Computed values

- Fe$_3$Co$_2$Ni(11-20) surface (space group P3m1), 4.9 Å slab: HISS (remark: not the ground state; doubtful: the cells may be in different spin or electronic states, so their differences needn't come from the stated change) near-Fermi-level density of states (DOS, window half-width ≈ 0.2 eV) 0.134 states/eV per atom, spin polarisation near the Fermi level 61.36 %
- CaGeO3 wollastonite (space group P-1): vdW-DF-C09 (remark: doubtful: it includes the strain energy of another functional's geometry) ΔH$_f$ -2.42 eV per atom; vs experiment: formation enthalpy = -1280 kJ/mol (298 K, thermochemical tables)
- Cu$_2$InAlS$_4$ (space group I-42m), $\mathrm{Pb_{Cu}}$ center, site fraction 1/8: vdW-DF2 energy of substitution 1.28 eV
- tetragonal rutile vanadium dioxide: HSE06 maximum spin magnetic moment on a single atom 0.892 μB
- alpha-magnesium sesquicarbide, $\mathrm{Mn_{Mg}}$ center, site fraction 1/16: PBEsol total spin moment per cell 5 μB, maximum spin magnetic moment on a single atom 3.703 μB
- ZrMnIrGe (space group F-43m): r2SCAN calculated band-gap energy 0.79 eV
- MgLu2TiO6 (space group P21/c): SOGGA calculated direct gap E$_g$,dir 3.528 eV
- IrCoAl2, (110) film, about 10 Å thick, with Cu for the outermost Al: PBEsol magnetic moment 0.11 μB/atom
- Ga5P2Sb3 (space group Imm2), (100) surface, 8.3 Å film: sX-LDA conduction band minimum below the vacuum level 4.12 eV
- V$_5$Au (space group Cmmm), $\mathrm{Pd_{Au}}$ center, site fraction 1/4: HSE06 near-Fermi-level density of states (DOS, window half-width ≈ 0.4 eV) 0.629 states/eV per atom
- Ru5Rh4Pt (space group Pm), neutral Ru vacancy (site 4 of 5), 40-atom cell: r2SCAN average outward movement of the atoms coordinating the defect site -0.019 angstrom, largest displacement magnitude among host-lattice atoms 0.050 angstrom
- Ti$_2$Al$_3$ (space group P4/m): r2SCAN lattice parameter along the a axis 6.291 angstrom, cell parameter along the c axis 4.017 angstrom, density 3.691 g/cc, average distance from each atom to its closest neighbor 2.709 angstrom, shortest interatomic contact 2.692 angstrom
- Cu$_2$Pt$_2$NiAl$_5$ (space group Amm2): r2SCAN near-Fermi-level density of states (DOS, window half-width ≈ 0.4 eV) 0.268 states/eV per atom
- Cs2CrF6, (110) film, about 13 Å thick, with H for the outermost F: PBEsol maximum spin magnetic moment on a single atom 1.875 μB
- NaAg3ZrSe4 (space group P-43m), Sr substituting for Na, 1 in 4: PET-OMat-S (machine-learned potential) energy of substitution -1.16 eV
- MgCd3Se4 (space group P-43m): LDA ΔH$_f$ -0.72 eV per atom
- MgZrTiO5 (space group C2/m), (100) surface, 10.0 Å film: WC ionization potential 7.15 eV
- CuHg$_2$GaS$_4$ (space group I-4), $\mathrm{Al_{Hg}}$ center (site 1 of 2), site fraction 1/8: PET-MAD-S 1.6 (machine-learned potential) energy of substitution -1.81 eV
- SrAg$_2$Te$_2$(001) surface (space group C2/c), 13.5 Å slab: r2SCAN conduction band minimum below the vacuum level 3.44 eV
- LaAgInGa(110) surface (space group F-43m), 7.5 Å slab: HSE06 (remark: doubtful) work function Φ 3.82 eV
- orthorhombic SrCuO$_2$, $\mathrm{Co_{Cu}}$ center, site fraction 1/8: r2SCAN+rVV10 (remark: doubtful) near-Fermi-level density of states (DOS, window half-width ≈ 0.4 eV) 0.175 states/eV per atom, spin polarisation near the Fermi level -7.95 %, total spin moment per cell 1.93 μB
- Pt$_2$Se$_3$Te (space group Pm), 2D slab, 2 layers thick: HSE12s calculated band-gap energy 0.44 eV
- WMoSSe$_3$ (space group P2$_1$/m), 2D slab, 1-layer-thick film: r2SCAN+D3(BJ)-ATM (remark: doubtful) conduction band minimum below the vacuum level 4.05 eV
- BaSb$_3$ (space group C2/m), $\mathrm{Si_{Sb}}$ center (3-fold site), site fraction 1/24: HSE06 near-Fermi-level density of states (DOS, window half-width ≈ 0.4 eV) 0.115 states/eV per atom